DFT results

| Compound | Space group | System | experimental value | Functional | Remark | Result |
|---|---|---|---|---|---|---|
| GeSi2N4 | R3m | - | - | GFN1-xTB (tight binding) | - | effective mass of electrons 0.60 m₀ |
| barium hafnium titanium oxide Ba3HfTi2O9 | P4/mmm | at 15 GPa | - | WC | - | computed electronic band gap 1.87 eV |
| ordered K0.5Li0.5Ta0.5Nb0.5O3 | R3 | - | - | revTPSS | doubtful: it includes the strain energy of another functional's geometry | E_f -2.46 eV per atom |
| Ga7N4P3 | R3m | - | - | PET-MAD-S 1.6 (machine-learned potential) | - | E_f -0.35 eV per atom |
| BiSbO4 | Cmmm | +2.4% [010] uniaxial strain | unstrained BiSbO4 (C2/c): highest zone-centre phonon 783 cm⁻¹ (powder, Raman) | GGA-PBE | without LO-TO splitting | highest phonon wavenumber at q = 0 (without LO–TO splitting) 661 cm-1 |
| TiSi5C6 | P3m1 | - | - | GFN1-xTB (tight binding) | - | atomic volume 11.3 A^3/atom |
| ordered AlAs0.5Sb0.5 | P3m1 | +1% (0001) biaxial strain | - | PET-OMAD-S (machine-learned potential) | - | atomic volume 26.3 A^3/atom |
| HfZr2VO8 | Amm2 | - | - | GGA-PBEsol | doubtful | density of states within about 0.4 eV of the Fermi energy 0.180 states/eV per atom; spin polarization near the Fermi level 99.63 % |
| In2Cd3SiO8 | Cm | - | - | GGA-PBE | - | atomic volume 13.8 A^3/atom |
| vanadium tantalum niobium oxide VTa2NbO8 | Cmmm | (010) plane strained biaxially by -3%, remaining dimensions unchanged | - | rSCAN | - | net spin moment 0.27 μB per atom |
| NbSSe | P-6m2 | P-6m2-ordered, unlike-pair fraction 5% | - | r²SCAN | doubtful: it includes the strain energy of another functional's geometry | E_f -1.07 eV per atom |
| ordered In0.8Ga0.2As0.2Sb0.8 | Cm | - | - | MACE-MPA-0 (machine-learned potential) | - | K0 43 GPa |
| ordered Hf0.5Zr0.5O2 | I-4m2 | - | - | HSE06@PBE | - | computed direct band gap 6.296 eV |
| face-centered cubic Ru | - | - | Ru (P63/mmc): volume 13.55 Å³/atom (diffraction) | GGA-PBEsol | - | atomic volume 13.4 A^3/atom |
| ordered Ge0.8Si0.2 | R-3m | - | Ge0.8Si0.2 (alloy, Fd-3m): band gap 0.86 eV (single crystal) | HSE | - | computed electronic band gap 1.07 eV |
| ordered LiTa0.5Nb0.5O3 | P4/m | - | - | MACE-MPA-0 (machine-learned potential) | without LO-TO splitting | highest phonon wavenumber at q = 0 (without LO–TO splitting) 873 cm-1 |
| ordered Ge0.125Si0.875C | P3m1 | - | - | rVV10 | - | hole conductivity effective mass (directional harmonic mean) 0.620 m₀ |
| akimotoite (MgSiO3) | - | -1% [0001] uniaxial strain | unstrained MgSiO3 (R-3): highest zone-centre phonon 802 cm⁻¹ (powder, 293 K, Raman spectroscopy) | GGA-PBEsol | without LO-TO splitting | highest phonon wavenumber at q = 0 (without LO–TO splitting) 781 cm-1 |
| PdAl2Ge2 | P-3m1 | - | - | PET-OMat-S (machine-learned potential) | - | C44 11.15 GPa; ν_VRH 0.461; longitudinal sound speed in the polycrystalline material 3.930 km s⁻¹; isotropic aggregate VS 1.064 km s⁻¹; Debye temperature (elastic) 137.0 K |
| hafnium tin oxide HfSn3O8 | Cm | - | - | PBE+U | - | computed direct band gap 2.110 eV |
| ZrGeO4 | P-4m2 | - | - | GW (G0W0 from LDA) | - | computed direct band gap 2.546 eV |
| Zn4SSe2Te | P3m1 | - | - | GGA-PBE | - | E_f -0.63 eV per atom |
| MnS | P63/mmc | on the lattice of MnSe | unstrained MnS (Fm-3m): ordered moment 4.54 μB (for Mn, at 4.2 K, by neutron diffraction) | DFT-LDA | - | maximum local spin moment 4.388 μ_B |
| SnCdGe2O7 | C2 | uniaxial ε_[100] = +2%, ε⊥ = 0 | - | GGA-PBEsol | - | hole conductivity effective mass (directional harmonic mean) 2.618 m₀; energy difference ΔE with respect to the unstrained lattice 2.813 meV/atom; uniaxial stress (tension positive) 3.846 GPa |
| indium gallium nitride In5GaN6 | P3m1 | -3% [11-20] uniaxial strain | - | PET-OMat-S (machine-learned potential) | - | energy difference ΔE with respect to the unstrained lattice 7.084 meV/atom; uniaxial stress (tension positive) -4.975 GPa |
| VTl2CS | P-6m2 | - | - | BLYP | - | density of states within about 0.2 eV of the Fermi energy 0.426 states/eV per atom; spin polarization near the Fermi level 78.93 %; maximum local spin moment 1.350 μ_B |
| NaVSe2 | R-3m | - | a = 3.735 Å, density 4.63 g/cm³ (type II, NaCrS2 type, 300 K, X-ray density, X-ray diffraction) | GGA-PBEsol | - | lattice constant a 3.708 angstrom; lattice constant c 20.41 angstrom; D_calc 4.754 g/cm^3; mean nearest-neighbour (NN) spacing 2.649 angstrom |
| ZrMoS4 | P2/m | - | - | rVV10 | - | net spin moment 0.12 μB per atom |
| MgAuAl intermetallic | F-43m | at the lattice parameters of LuAuAl | - | MACE-MPA-0 (machine-learned potential) | - | lowest zone-centre optic mode frequency (negative when imaginary) 128.7 cm-1 |
| vanadium nitride VN | P6_3mc | - | VN (Fm-3m): volume 8.79 Å³/atom (diffraction) | optB88-vdW | - | atomic volume 10.7 A^3/atom |
| InGa3AlSb5 | R3m | - | - | PET-OMAD-S+D3(BJ) (machine-learned potential) | - | K0 52 GPa |
| ferrite (Fe) | - | - | a = 2.866 Å (α), density 7.88 g/cm³ (bcc, 298 K) | GGA-PBE | - | lattice constant a 2.843 angstrom; D_calc 8.073 g/cm^3; mean nearest-neighbour (NN) spacing 2.462 angstrom |